lanthanum(III) selenide (space group P3̄m1, #164); PBE0@PBE; calculated E_g: 3.30 eV; vs observed: La2Se3 (I-43d): band gap = 2.3 eV
SiGe (space group Pmma, #51), biaxially strained by -1% in the (001) plane; GW (G₀W₀@PBE); calculated E_g: 0.73 eV; vs observed: Si0.5Ge0.5 (alloy, amorphous): optical gap = 1.43 eV (film, hydrogenated a-Si,Ge:H, about 50 at.% Ge, magnetron sputtered, Tauc plot)
BSb (space group F-43m); HSE06@PBE; calculated E_g: 1.26 eV
CuAl2-type In₂Ag, at p = 1 GPa; WC+SOC; calculated E_g: 0.00 eV; vs observed: In2Ag (C16, I4/mcm) at ambient pressure: band gap = 0 eV (a metal, no gap)
PbHg2 (space group P6/mmm), on the lattice of NaHg2; WC; calculated E_g: 0.00 eV
zinc selenide; LDA; calculated E_g: 1.18 eV; vs observed: band gap = 2.67 eV (cubic, 300 K)
WVC (space group I4̄m2, #119); PBE; calculated E_g: 0.00 eV
rock salt sodium bromide (space group Fm3̄m, #225); r2SCAN; calculated E_g: 5.03 eV; vs observed: band gap = 7.7 eV (single crystal)
carbon dioxide phase V; RPBE; calculated E_g: 7.59 eV
potassium lanthanum sulfide (space group R3̄m, #166); HSE06@PBE; calculated E_g: 3.54 eV; vs observed: KLaS2 (R-3m): optical gap = 3.82 eV (at room temperature, from the photoluminescence excitation spectrum, on a lightly Eu-doped single crystal)
CdMgSe₂ (space group R3m, #160); HSE06@PBE; calculated E_g: 2.19 eV
beta-lead fluoride; GW (G₀W₀@PBE); calculated E_g: 6.23 eV; vs observed: band gap = 5.0 eV (cubic)